Simulation summary

When Gd3GaO (No. 221) (-3.6% uniaxial strain along [001], other dimensions held) is calculated with HSE (remark: not the ground state), the net magnetization is 4.5 μ_B/atom.
When Rb2ZnO2 (No. 72) is calculated with GGA-PBEsol, the E_form is -1.3 eV/atom.
We ran mBEEF on beta-cristobalite SiO2 (I-42d) (+3% uniaxial strain along [100], other dimensions held) and found that its calculated direct band gap is 6.163 eV. As measured, unstrained SiO2 (P42/mnm) has an optical gap of 8.75 eV (single crystal, 290 K, optical absorption threshold).
We ran LAK on SnSiGe2 (Pmm2) and found that its average volume per atom is 26 Å³ per atom.
When Mg4SSeTe2 (Cm) is calculated with r²SCAN, the CBM effective mass is 0.24 m_0.
When Zr2Hf2CoIrSi4 (No. 21) (on the lattice of Zr2Ta2CoIrSi4) is calculated with GGA-PBEsol (remark: without LO-TO splitting), the highest phonon wavenumber at q = 0 (without LO–TO splitting) is 565 cm⁻¹.
We ran MACE-MPA-0 (machine-learned potential) on CoIr5 (No. 123) and found that its bulk modulus is 360 GPa.
When MgCdSSe (No. 25) is calculated with PET-OMAD-S (machine-learned potential), the bulk modulus is 53 GPa.
When Nb2Co (No. 140) is calculated with r²SCAN, the average volume per atom is 15 Å³ per atom.
When Ag2Pd3Zn (No. 123) is calculated with optB86b-vdW, the E_form is -0.2 eV/atom.
When Y3C (R-3m) is calculated with LDA, the average DOS within approximately ±0.2 eV of the Fermi level is 1.043 states/eV per atom and the average Fermi velocity is 1.985 10⁵ m/s.
We ran r²SCAN on ScPtZn (No. 63) and found that its e-ph coupling constant is 0.291 and its electronic mean free path ℓ at room temperature is 9.875 nm.
When ZrTiSi (No. 139) (+2.4% biaxial strain in the (001) plane) is calculated with r²SCAN, the average DOS within approximately ±0.2 eV of the Fermi level is 1.026 states/eV per atom, the energy difference ΔE with respect to the unstrained lattice is 16.30 meV atom⁻¹ and the direction-averaged in-plane stress σ_ip (positive for tension) is 5.789 GPa.
We ran vdW-DF-C09 on NaIBr6 (R-3) and found that its bulk modulus is 25 GPa.
When Sn2HfSiO6 (No. 146) is calculated with DD-r2SCANH, the calculated direct band gap is 4.977 eV.
We ran GW (G₀W₀@HSE06) on RbKNaTaSe4 (I-4) and found that its calculated energy gap is 4.1 eV.
When VW (No. 65) is calculated with SOGGA11, the average DOS within approximately ±0.2 eV of the Fermi level is 1.031 states/eV per atom and the average Fermi velocity is 4.420 10⁵ m/s.
When BaLaS2F (P4/nmm) (-0.5% biaxial strain in the (100) plane) is calculated with revPBE0, the average volume per atom is 26 Å³ per atom.
We ran PET-MAD-S 1.6 (machine-learned potential) on barium silicofluoride (No. 148) and found that its average volume per atom is 14 Å³ per atom. Experimentally, BaSiF6 (R-3m) has a volume of 13.08 Å³/atom (diffraction).
We ran HSE on Ag3Pd (No. 139) (on the lattice of Ag3Cu) and found that its average DOS within approximately ±0.2 eV of the Fermi level is 0.227 states/eV per atom and its average Fermi velocity is 12.77 10⁵ m/s.
When TaNb3V4Al4 (Pmm2) is calculated with r²SCAN, the average DOS within approximately ±0.4 eV of the Fermi level is 0.811 states/eV per atom, the highest phonon frequency at q = 0 for the cell used in the calculation is 518.6 cm⁻¹ and the energy relative to the composition-weighted average of TaVAl and NbVAl in their Imma forms is 0.920 meV atom⁻¹.
We ran PET-OMat-S (machine-learned potential) on VMn3Ga2C2 (No. 156) and found that its lowest zone-center optical phonon frequency (negative if imaginary) is 90.27 cm⁻¹.
When W4S2TeSe5 (Cm) is calculated with rVV10 (remark: doubtful: it relaxed to a cell whose proportions differ from the given one's by over 8%), the E_form is -0.5 eV/atom.
We ran r²SCAN on Ta2W3V4 (No. 164) and found that its phonon-limited in-plane resistivity ρ_ab at room temperature is 14.96 μΩ-cm, its ρ_c (phonon-limited, 300 K) is 16.78 μΩ-cm, its e-ph coupling constant is 0.651 and its electronic mean free path ℓ at room temperature is 4.275 nm.